Q: What does MACE-MPA-0 (machine-learned potential) give for Co₆MnNi (P4/mmm, #123)?
A: The E_f is 0.03 eV atom⁻¹.

Measurements on NiSi (Pnma) find a = 5.175, b = 3.332, c = 5.609 Å (diffraction, on the paper's own axes) and a density of 5.92 g/cm³.
Q: What does DFT (PBE) give for MnP-type nickel monosilicide?
A: The cell parameter a is 5.143 angstrom, the b is 3.391 angstrom, the lattice parameter c is 5.602 angstrom, the density is 5.899 g/cm3, the mean nearest-neighbour (NN) spacing is 2.287 angstrom and the minimum first-shell coordination distance d_min of Si is 2.287 angstrom.

Task: estimate the DFT (PBE) result for BiClCuSb (R3m, #160) (at a pressure of 1 GPa).
Answer: computed smallest direct gap 0.741 eV

Q: What does r2SCAN meta-GGA give for BiBr₂F₂Na (P4mm, #99) (+2% equibiaxial strain in (001))?
A: The computed smallest direct gap is 2.084 eV.

Task: estimate the PET-MAD-S 1.6 (machine-learned potential) result for NaPdPtSb (P3m1, #156).
Answer: cell volume per atom 20.6 A^3/atom

Q: What does HSE06@PBE give for HfO₈Zr₃ (P1, #1) (-1.5% [001] uniaxial strain)?
A: The computed smallest direct gap is 5.652 eV.

Task: estimate the vdW-DF-cx result for a free-standing 2D crystal of FIPb (under an in-plane biaxial strain of -0.75%).
Answer: lowest zone-center optical phonon frequency (negative if imaginary) 40.92 cm^-1

Experiment gives YAlO3 (Pnma) a size of the birefringence of 0.017 (single crystal, at 589 nm). Experiment gives YAlO3 (orthorhombic distorted perovskite (Pbnm), Pnma) an electronic permittivity of 3.677 (single crystal, along a, 300 K, spectroscopic ellipsometry). Experiment gives YAlO3 (orthorhombic, Pnma) a refractive index of 1.938 (single crystal, at 589 nm, birefringent).
Q: What does DFT (PBEsol) give for yttrium orthoaluminate (YAlO₃) (R3̄c, #167)?
A: The lowest zone-center optical phonon frequency (negative if imaginary) is 12.77 cm^-1, the average ε_∞ is 4.278, the directionally averaged long-wavelength refractive index is 2.068 and the birefringence (n_e − n_o) is -0.048.

Task: estimate the DFT (PBEsol) result for CdO₄Zn₃ (Cm, #8).
Answer: cell volume per atom 12.9 A^3/atom

Task: estimate the r2SCAN meta-GGA result for NbTaV₄ (F4̄3m, #216) (constrained to the TaNbCr₄ lattice).
Answer: density of electronic states g(E) within roughly 0.2 eV on either side of the Fermi level 1.308 states/eV per atom

Q: What does DFT (PBE) give for HfMo₂O₈Zr (P2/m, #10)?
A: The cell volume per atom is 10.6 A^3/atom.

Q: What does DFT (PBE) give for MoAl2 (P4/mmm) (+1.5% biaxial strain in the (001) plane)?
A: The strain component in the direction normal to (001) is -0.679 %.

Task: estimate the DFT (PBE) result for Er₁₂In₃V₂ (I4/mmm, #139).
Answer: cell volume per atom 27.3 A^3/atom

Task: estimate the DFT (PBE) result for SrTiPt2Ga2 (Imm2).
Answer: distance from strontium to the furthest atom in its first coordination sphere 3.858 angstrom

Task: estimate the DFT-LDA result for AlB₃Sb₄ (P6̄m2, #187) (remark: doubtful).
Answer: density of electronic states g(E) within roughly 0.2 eV on either side of the Fermi level 0.083 states/eV per atom

Q: What does DFT (PBE) give for a free-standing 2D crystal of Ga₂In₂SSe₃ (under an in-plane biaxial strain of -1.5%)?
A: The computed band gap E_g is 1.96 eV.

Q: What does DFT (PBEsol) give for LaTi2BiO6 (R32)?
A: The cell volume per atom is 12.0 A^3/atom.

Task: estimate the rev-vdW-DF2 result for AgTiV2O6 (Cm) (remark: doubtful: the gap is so narrow that the bands may be crossed or inverted).
Answer: computed band gap E_g 0.04 eV

Q: What does MACE-MPA-0 (machine-learned potential) give for GaIn₂N₄Sc (C2/m, #12)?
A: The cell volume per atom is 11.8 A^3/atom.

Q: What does DFT (PBE) give for CoMo₂S₄ (C2/m, #12)?
A: The minimum first-shell coordination distance d_min of Mo is 2.367 angstrom and the distance from molybdenum to the furthest atom in its first coordination sphere is 2.980 angstrom.

Task: estimate the r2SCAN meta-GGA result for C₂MgSc₂ (P6̄m2, #187).
Answer: cell parameter a 3.642 angstrom, lattice parameter c 6.821 angstrom, density 2.930 g/cm3 and mean nearest-neighbour (NN) spacing 2.196 angstrom

Task: estimate the r2SCAN meta-GGA result for Ge₂Si₄Ta₂Ti (C2, #5).
Answer: density of electronic states g(E) within roughly 0.2 eV on either side of the Fermi level 0.242 states/eV per atom

Q: What does SCAN give for AlCo₂Ti (P4/mmm, #123)?
A: The density of electronic states g(E) within roughly 0.2 eV on either side of the Fermi level is 0.710 states/eV per atom and the average v_F is 2.815 10⁵ m/s.

Q: What does DFT (PBEsol) give for Cr₂MoN₄Zr (P3m1, #156) (P3m1 configuration, 6% heteroatomic pairs) (remark: doubtful: the run may have ended in a false, metastable or unconverged electronic or spin state)?
A: The E_f is -0.80 eV atom⁻¹.

Task: estimate the PBE0 result for Ca₂F₆Sr (I4/mmm, #139) (-1% equibiaxial strain in (001)).
Answer: computed smallest direct gap 9.905 eV

Task: estimate the DFT (PBEsol) result for Cs₄F₁₂MnNi₃ (R3̄m, #166).
Answer: cell volume per atom 15.9 A^3/atom

Q: What does DFT (PBEsol) give for Ge₃Pt₄Si (Pm, #6) (-3.6% (001) biaxial strain, out-of-plane dimension fixed)?
A: The density of electronic states g(E) within roughly 0.2 eV on either side of the Fermi level is 0.444 states/eV per atom.

Experimentally, CoFe (wairauite, Pm-3m) at ambient pressure has a = 2.856 Å and a density of 8.2 g/cm³.
Q: What does DFT (PBE) give for B2 CoFe (Pm3̄m, #221) (at a pressure of 7.5 GPa)?
A: The cell parameter a is 2.807 angstrom, the density is 8.616 g/cm3, the mean nearest-neighbour (NN) spacing is 2.431 angstrom and the minimum distance from Co to any other atom is 2.431 angstrom.

Task: estimate the r2SCAN meta-GGA result for Hf₃NbO₈ (P4̄m2, #115) (+1.6% (110) biaxial strain, out-of-plane dimension fixed).
Answer: E_strain 7.354 meV atom⁻¹ and avg. in-plane stress (+ = tension) 6.904 GPa

Task: estimate the DFT (PBE) result for ScCu2InO4 (P-3m1) (-1% uniaxial strain along [1-100]).
Answer: cell parameter a 3.279 angstrom, lattice parameter c 11.61 angstrom, density 5.355 g/cm3, mean nearest-neighbour (NN) spacing 1.925 angstrom, minimum first-shell coordination distance d_min of Sc 2.140 angstrom and distance from scandium to the furthest atom in its first coordination sphere 2.152 angstrom

Task: estimate the SevenNet-0 (machine-learned potential) result for BaF₇HSr₃ (Amm2, #38).
Answer: lowest zone-center optical phonon frequency (negative if imaginary) 66.48 cm^-1

Q: What does DFT-LDA give for lanthanum indate (LaInO₃) (P3m1, #156)?
A: The density is 7.236 g/cm3, the mean nearest-neighbour (NN) spacing is 2.238 angstrom, the cell parameter a is 3.713 angstrom, the lattice parameter c is 5.798 angstrom and the average distance from the In site to its 4 nearest neighbors is 2.148 angstrom.